We ran PBE on InGaAl2Sb4 in Cm and found that its energy of formation is -0.14 eV per atom.
We ran PBE on YLuAl₂O₆ in R3 (remark: doubtful) and found that its mean distance from the Y site to its 6 nearest neighbours is 2.376 Å.
We ran PBE on an isolated sheet of WSe₂ and found that its mean distance to the nearest neighbour is 2.560 Å, its height between the outermost atoms is 3.785 Å, its lattice constant a is 3.303 Å, its lattice constant b is 5.952 Å and its mean distance from the Se site to its 3 nearest neighbours is 2.586 Å.
When Cd2Zn2S3Se in P3m1 (+1.5% biaxial strain in the (0001) plane) is calculated with PBEsol, the lattice constant a is 4.035 Å, the lattice constant c is 13.12 Å, the density is 4.764 g/cm³, the mean distance to the nearest neighbour is 2.415 Å, the shortest distance from Zn to its first shell of neighbours is 2.321 Å and the longest distance from Zn to its first shell of neighbours is 2.421 Å.
We ran PBE+D3(BJ) on AlB7N8 in Amm2 (remark: doubtful) and found that its hole mass (harmonic mean over directions) is 1.130 m_e.
We ran PBE on Na₂BiVO₆ in R3 and found that its volume is 12.4 Å³ per atom.
When InSn in P63/mmc (+0.5% biaxial strain in the (11-20) plane) is calculated with PBEsol (remark: without LO-TO splitting), the top optical phonon is 126 cm⁻¹.
We ran PET-OMAD-S (machine-learned potential) on IrRuGe2 in Pmc21 and found that its volume is 14.7 Å³ per atom.
We ran PBEsol on Pt₂NiCu₃ in Cm (-3% biaxial (001) strain at constant perpendicular cell length) and found that its mean in-plane stress, positive in tension is -18.32 GPa.
When Ba2YTaO6 in P4/mmm (-1% uniaxial strain along [110]) is calculated with PBE (remark: doubtful), the hole mass (harmonic mean over directions) is 0.712 m_e.
We ran PBE on B2 TiZn in Pm3̄m (relaxed from the CsCl structure type) and found that its bulk modulus is 113 GPa.
When SiC2 in P-3m1 (-1% biaxial strain in the (0001) plane) is calculated with PBEsol, the energy relative to the unstrained cell is 3.652 meV/atom and the mean in-plane stress, positive in tension is -5.740 GPa.
When SeO2 in P41212 is calculated with PET-OMat-S (machine-learned potential), the volume is 16.3 Å³ per atom. Experimentally, SeO2 (P42/mbc) has a volume of 14.75 Å³/atom (286 K, diffraction).
We ran r²SCAN on MgP₂Mo₂O₁₀ in P1 and found that its largest spin moment on one atom is 1.826 μB.
We ran PET-OMat-S (machine-learned potential) on LiMgAuSn in F4̄3m (cell parameters taken from LiMgPdSn) (remark: without LO-TO splitting) and found that its top optical phonon is 322 cm⁻¹.
When GeHf5N8 in I-4 is calculated with PBEsol, the theoretical band gap is 1.69 eV.
When BaCdSbF in P4/nmm is calculated with PBE, the hole mass (harmonic mean over directions) is 0.315 m_e.
We ran PBEsol on AlInGa2P3As in Pm and found that its lattice constant a is 6.874 Å, its lattice constant b is 3.964 Å, its lattice constant c is 6.886 Å, its density is 4.223 g/cm³ and its mean distance to the nearest neighbour is 2.392 Å.
When TaMo₅N₆ in C2/m (-2.4% strain applied along the [010] axis) is calculated with PET-MAD-S 1.6 (machine-learned potential), the energy relative to the unstrained cell is 6.251 meV/atom and the uniaxial stress, positive in tension is -8.341 GPa.
When an isolated sheet of ordered TiS₁.₅Se₀.₅ is calculated with HSE06, the theoretical band gap is 0.47 eV.
We ran r²SCAN on ordered In₀.₅Ga₀.₅Se in I222 ((001) plane strained biaxially by +0.75%) and found that its energy relative to the unstrained cell is 0.520 meV/atom and its mean in-plane stress, positive in tension is 0.483 GPa.
When MgPbZnS₃ in P3m1 is calculated with PET-MAD-S 1.6 (machine-learned potential), the volume is 19.9 Å³ per atom.
We ran PBE on LaNbO₄ in P4̄m2 and found that its hole mass (harmonic mean over directions) is 7.536 m_e.
When Al₅BN₆ in R3 (+2.4% strain applied along the [0001] axis) is calculated with PET-MAD-S 1.6+D3(BJ) (machine-learned potential), the volume is 9.6 Å³ per atom.